{"formula": "AgZn2AlS4", "sg": "I-42m", "xc": "r2SCAN meta-GGA", "formation energy [eV/atom]": -1.0}
{"formula": "monoclinic potassium hexafluoroarsenate(V) (KAsF6)", "sg": "C2/m", "case": "(010) slab, d_slab = 3.8 Å", "xc": "HSE06 hybrid DFT", "mean distance to the nearest neighbour [Å]": 1.842, "distance between the film's outermost nuclei [Å]": 2.424, "shortest distance between two atoms [Å]": 1.733}
{"formula": "trigonal ordered Sc0.375In0.375Al0.25N", "sg": "P3m1", "case": "neutral In vacancy, simulation box of 32 atoms", "xc": "DFT (PBEsol)", "calculated gap between filled and empty levels [eV]": 0.066}
{"formula": "MnGaGe", "sg": "I4/mmm", "case": "(001) surface, 5.7 Å film", "xc": "DFT (PBEsol)", "density of states within about 0.2 eV of the Fermi level [states/eV per atom]": 0.768, "spin polarisation near the Fermi level [%]": -39.96, "largest spin moment on one atom [μB]": 2.172}
{"formula": "cubic TbTl3", "sg": "Pm-3m", "xc": "PBEsol+SOC", "remark": "not the ground state", "magnetic moment [μB/atom]": 1.4}
{"formula": "tetragonal Nb2Rh", "sg": "I4/mcm", "xc": "SCAN+rVV10", "remark": "doubtful: it includes the strain energy of another functional's geometry", "formation energy [eV/atom]": -0.3}
{"formula": "chalcopyrite copper indium disulfide", "case": "Ti at the Cu position, with 10% titanium", "xc": "r2SCAN meta-GGA", "lattice constant a [Å]": 5.561, "lattice constant c [Å]": 11.21, "mean distance from the doped site to its 4 nearest neighbours [Å]": 2.432, "change in volume per atom [%]": 2.209}
{"formula": "YB6", "sg": "Pm-3m", "case": "Ga substituting for B, 1 in 24", "xc": "r²SCAN+SOC", "density of states within about 0.4 eV of the Fermi level [states/eV per atom]": 0.123}
{"formula": "cubic V7Ru", "sg": "Im-3m", "case": "Nb at the vanadium position (next to 8 V), 1 of 28 replaced", "xc": "r2SCAN meta-GGA", "lattice constant a [Å]": 5.973, "mean distance from the doped site to its 8 nearest neighbours [Å]": 2.628, "change in volume per atom [%]": 1.114}
{"formula": "Ru3Ga", "sg": "P63/mmc", "xc": "HISS", "volume [Å³/atom]": 13}
{"formula": "sulvanite-type copper vanadium selenide", "case": "Ni at the Cu position, 1 of 12 replaced", "xc": "r2SCAN meta-GGA", "net spin moment of the cell [μB]": 1, "largest spin moment on one atom [μB]": 0.667}
{"formula": "Cs2Rh2NiS4", "case": "thin film exposing the (110) face, around 8 Å in thickness, indices relative to the ordered structure's axes, outermost S exchanged for O", "xc": "BEEF-vdW", "remark": "doubtful", "work function [eV]": 2.8}
{"formula": "(001)-oriented monoclinic sodium metathioantimonite surface", "sg": "C2/c", "case": "d_slab = 14.2 Å", "xc": "DFT (PBEsol)", "electron affinity [eV]": 4.2}
{"formula": "(001)-oriented epsilon-iron monosilicide surface", "sg": "P2_13", "case": "d_slab = 8.8 Å", "xc": "DFT (PBEsol)", "magnetic moment [μB/atom]": 0.3}
{"formula": "monoclinic CoNiCu2", "sg": "P2/m", "xc": "DFT (PBEsol)", "lattice constant a [Å]": 4.298, "lattice constant b [Å]": 2.453, "lattice constant c [Å]": 4.365, "β of the conventional cell [°]": 109.8}
{"formula": "tetragonal CuHg2GaTe4", "sg": "I-4", "case": "neutral Te on the Hg site (site 1 of 2), 32-atom supercell, referenced to the pure elements", "xc": "HSE06 hybrid DFT", "remark": "doubtful: it includes the strain energy of another functional's geometry", "formation energy [eV]": 2.1}
{"formula": "tetragonal ScHfPt6", "sg": "P4/mmm", "xc": "SOGGA", "density of states within about 0.4 eV of the Fermi level [states/eV per atom]": 0.453}
{"formula": "NaBi2", "sg": "Fd-3m", "case": "K substituting for Na, 6.25% K", "xc": "r2SCAN meta-GGA", "remark": "doubtful: the k-mesh, or the interpolation on it, may be too coarse", "mean distance from the doped site to its 16 nearest neighbours [Å]": 3.966, "change in volume per atom [%]": -1.155}
{"formula": "HfZr4CN4", "sg": "I4mm", "case": "O substituting for N (site 2 of 4), 1 in 20", "xc": "r2SCAN meta-GGA", "substitution energy [eV]": -1.6}
{"formula": "Fe6Al3InSi6", "sg": "P1", "xc": "r2SCAN meta-GGA", "energy of mixing from Fe3Al2Si3 and Fe3In2Si3 in the P-1 structure [meV/atom]": -3.167}
{"formula": "tetragonal silver mercuric iodide (Ag2HgI4)", "sg": "P-42m", "case": "Al at the Hg position, 1 of 4 replaced", "observed": "Ag2HgI4 (I-4): band gap 2.45 eV (nanostructure, diffuse reflectance)", "xc": "HSE06 hybrid DFT", "calculated widest gap near the Fermi level [eV]": 1.949, "calculated gap between filled and empty levels [eV]": 0.000}
{"formula": "cubic La3AlO", "sg": "Pm-3m", "case": "neutral La vacancy, simulation box of 40 atoms", "xc": "HSE06 hybrid DFT", "density of states within about 0.4 eV of the Fermi level [states/eV per atom]": 0.470}
{"formula": "Mg2Sc3Hf", "sg": "P4/mmm", "xc": "SOGGA", "volume [Å³/atom]": 23}
{"formula": "hexagonal GdAgIn", "sg": "P-62m", "xc": "DFT (PBEsol)", "magnetic moment [μB/atom]": 2.4}